Computed values

Rh3As13 (R-3) (no spin) was studied in r2SCAN+rVV10, where its E_form equals -0.27 eV/atom.
Within DFT (r2SCAN), CoIr2Mn (Pmma, no. 51) is found to have an E_form of -0.14 eV/atom.
Mo2O7Si (P2_1, no. 4) was studied in r2SCAN+rVV10, where its E_form equals -2.32 eV/atom.
CrF7Mn (C222_1, no. 20) was studied in r2SCAN+U+rVV10, where its E_form equals -2.69 eV/atom.
Within DFT (r2SCAN), ZnGeN2 (Pmc21) is found to have an E_form of -0.31 eV/atom.
Within r2SCAN+rVV10, NiP2Se7 (P-1, no. 2) is found to have an E_form of -0.11 eV/atom.
AlGeNi (F-43m, no. 216) (spin polarisation off) was studied in DFT (r2SCAN), where its E_form equals -0.42 eV/atom.
Within r2SCAN+rVV10, boron arsenate (Cc, no. 9) is found to have an E_form of -1.85 eV/atom.
Within DFT (r2SCAN), CsCl-type InPd is found to have an E_form of -0.56 eV/atom. When it is measured, the formation enthalpy is -122.8 kJ/mol (powder, 320 K, liquid-tin solution calorimetry).
Bi2Cs3In (Ibam, no. 72) was studied in r2SCAN+rVV10, where its E_form equals -0.54 eV/atom.
CaGe2MgMn2 (P4mm, no. 99) was studied in DFT (r2SCAN), where its E_form equals -0.44 eV/atom.
NdO6Sc2Y (Pmc2_1, no. 26) was studied in DFT (r2SCAN), where its E_form equals -3.81 eV/atom.
BeLa2O4 (I-42d, no. 122) was studied in DFT (r2SCAN), where its E_form equals -3.34 eV/atom.
Hf6O12(O2) (P-1) was studied in r2SCAN+rVV10, where its E_form equals -3.42 eV/atom.
N5ScTi4 (C2/m, no. 12) was studied in DFT (r2SCAN), where its E_form equals -1.92 eV/atom.
Within r2SCAN+rVV10, Sc2MnAlBi (P2/m) is found to have an E_form of -0.42 eV/atom.